Simulation summary

We ran DFT (PBEsol) on Ni1 Si2 (Fm-3m) (pressurized to 4.5 GPa) (remark: without LO-TO splitting) and found that its highest phonon wavenumber at q = 0 (without LO–TO splitting) is 352 cm⁻¹.
In the lab, InN (F-43m) shows a highest zone-centre phonon of 457 cm⁻¹ (film, Raman scattering). When wurtzite InN (biaxially strained by +1% in the (11-20) plane, cell otherwise fixed) is calculated with SevenNet-l3i5+D3(BJ) (machine-learned potential) (remark: without LO-TO splitting), the highest phonon wavenumber at q = 0 (without LO–TO splitting) is 553 cm⁻¹.